PBEsol predicts that zirconium titanate(100) surface (C2/m) (5.1 Å thick film) has a computed band gap of 2.23 eV. Measurements on bulk ZrTiO4 (alloy, Pbcn) find a band gap of 3.65 eV (diffuse reflectance at room temperature).
PBE gives a free-standing 2D crystal of Nb2CS2 a density of states within about 0.4 eV of the Fermi level of 0.272 states/eV per atom.
r2SCAN+D3(BJ)+SOC gives the neutral Mo vacancy (Vac(Mo)) in V2TaMoC4 (C2/m) (32-atom supercell, elemental reference states) (remark: doubtful: it includes the strain energy of another functional's geometry) a defect formation energy of 2.78 eV.
PBEsol+D3 predicts that GaAlSb2(11-20) surface (R3m) (6.6 Å thick film) has an ionization energy of 4.69 eV.